Crystal; Symmetry; System; Theory; Remark; Result; experiment
ReNi7; Fm-3m; (110) surface; r2SCAN; -; surface energy per unit area 2.63 J/m2; -
Y2Fe3Al; R-3m; -; r²SCAN, from the optical spectrum; -; free-carrier plasma energy 2.00 eV; -
BaMgPb; P4/nmm; -; r2SCAN; -; magnetic moment per atom 0.00 μB/atom; -
D019 Fe3Ge; P63/mmc; -; r²SCAN, for the best-conducting or the mean polarisation; above a zero of ε1 at 4.12 eV that is too damped to count; lowest plasmon resonance energy (max-conductivity or avg. polarization) 18.43 eV; -
V5Se4; C2/m; -; r²SCAN, from the Fermi surface; -; mean free-carrier plasma frequency ωpl 0.26 eV; -
alpha-GaPO4; P3121; -; r2SCAN; -; high-frequency dielectric constant ε∞ (r2SCAN) 2.60; electronic permittivity 2.57 (optical)
La5Bi4Te; Immm; -; G₀W₀@r²SCAN; -; "excited-electron lifetime at 2 eV from one-shot GW 7.4 fs; G0W0 electron inelastic mean free path at 2 eV 0.4 nm; G0W0 electron inelastic mean free path at 5 eV 0.6 nm; G0W0 hole lifetime at 2 eV 9.5 fs; hole λ_inel (2 eV, G₀W₀) 2.05 nm"; -
Zr2CN; R-3m; -; linear response in PBEsol; -; electron-phonon coupling constant λ 0.44; -
WMn2Ni9; P4/mmm; (100) surface; r2SCAN; -; surface energy per unit area 2.60 J/m2; -
Cu3Ge; Pm-3m; (221) surface; r2SCAN; -; surface energy per unit area 1.17 J/m2; -
α-Ta2C; P-3m1; -; r²SCAN+D4; -; magnetic moment per atom 0.00 μB/atom; -
LiInGe2O6; C2/c; -; r2SCAN; -; "density 4.97 g/cm^3; energy relative to competing phases 10 meV atom⁻¹; cohesive energy of the solid 4.77 eV/atom"; -
defect chalcopyrite CdAl2Te4; -; -; HSEsol; -; heat of formation -0.57 eV/atom; -
Zr4In2N; I41/amd; -; PBEsol; -; bulk modulus 128 GPa; -
ScAl2B6; P6/mmm; -; r2SCAN; -; "density 3.39 g/cm^3; energy relative to competing phases 35 meV atom⁻¹; cohesive energy of the solid 5.72 eV/atom; electronic density of states at the Fermi level N(EF) 0.16 per eV per atom"; -
TeO3; R-3c; -; r2SCAN; -; "κ_lat along the a axis at room temperature from the phonon Boltzmann equation in r2SCAN 50.58 W/m·K; BTE-calculated b-direction phonon thermal conductivity κph at room temperature in r2SCAN 50.58 W/m·K; lattice thermal conductivity κL in the c direction at room temperature from the phonon BTE with the r2SCAN functional 78.66 W/m·K; phonon MFP at 50% of cumulative κL at room temperature from the Boltzmann transport equation with r2SCAN 99.8 nm; directionally averaged lattice thermal conductivity κl at room temperature for a monoisotopic composition (Peierls–Boltzmann equation, r2SCAN) 62.23 W/m·K; relative weight of four-phonon processes in the scattering of heat-conducting phonons at room temperature (r2SCAN Boltzmann transport) 2.0 %"; -